- hexagonal Zr₃Al₃C₅ (P6₃/mmc): r²SCAN length of lattice vector a 3.348 Å, unit cell dimension c 27.63 Å, ρ 5.135 g/cm³, ⟨dNN⟩ 2.143 Å, shortest bond length from Al to its first coordination sphere 1.933 Å, distance from aluminum to the furthest atom in its first coordination sphere 2.051 Å; vs experiment: a = 3.347, c = 27.642 Å (powder, X-ray diffraction), density = 5.02 g/cm³ (ceramic)
- cubic lithia (Fm3̄m): r²SCAN length of lattice vector a 4.565 Å, ρ 2.086 g/cm³, ⟨dNN⟩ 1.977 Å, shortest bond length from O to its first coordination sphere 1.977 Å, distance from oxygen to the furthest atom in its first coordination sphere 1.977 Å; vs experiment: a = 4.61 Å (300 K, neutron diffraction), density = 2.013 g/cm³ (CaF2 type)
- monoclinic IrPtNi₂Si₄ (Pm), -2.4% biaxial strain in the (100) plane: GGA-PBEsol length of lattice vector a 5.363 Å, lattice parameter b 3.366 Å, unit cell dimension c 5.740 Å, ρ 9.888 g/cm³, ⟨dNN⟩ 2.315 Å, shortest bond length from Ni to its first coordination sphere 2.263 Å
- orthorhombic NiAl₂ (Immm), -0.8% biaxial strain in the (001) plane: GGA-PBE length of lattice vector a 3.134 Å, lattice parameter b 3.185 Å, unit cell dimension c 8.066 Å, ρ 4.648 g/cm³, ⟨dNN⟩ 2.551 Å, shortest bond length from Ni to its first coordination sphere 2.570 Å
- orthorhombic NbWO₄ (Cmmm), -1.2% biaxial strain in the (001) plane: GGA-PBE length of lattice vector a 6.953 Å, lattice parameter b 7.016 Å, unit cell dimension c 2.828 Å, ρ 8.204 g/cm³, ⟨dNN⟩ 1.993 Å, shortest bond length from W to its first coordination sphere 1.959 Å
- orthorhombic ordered W₀.₅Mo₀.₅O₃ (Cmcm), -3% biaxial strain in the (001) plane: GGA-PBEsol length of lattice vector a 7.285 Å, lattice parameter b 7.705 Å, unit cell dimension c 7.550 Å, ρ 5.890 g/cm³, distance from molybdenum to the furthest atom in its first coordination sphere 1.911 Å, strain perpendicular to the (001) plane 1.099 %
- trigonal elemental selenium, +2.4% biaxial strain in the (11-20) plane: PBE+D3(BJ) length of lattice vector a 4.111 Å, unit cell dimension c 5.259 Å, ρ 5.235 g/cm³, ⟨dNN⟩ 2.447 Å, shortest bond length from Se to its first coordination sphere 2.442 Å, distance from selenium to the furthest atom in its first coordination sphere 2.456 Å; vs experiment: unstrained Se (grey hexagonal, P3121): a = 4.366, c = 4.959 Å; unstrained Se (hexagonal (metallic), P3121): density = 4.79 g/cm³
- VPtTe4 (P2/m), +0.75% uniaxial strain along [001]: PBE+D3(BJ) length of lattice vector a 5.633 Å, lattice parameter b 3.821 Å, unit cell dimension c 6.899 Å, ρ 8.461 g/cm³, ⟨dNN⟩ 2.695 Å, shortest bond length from Te to its first coordination sphere 2.679 Å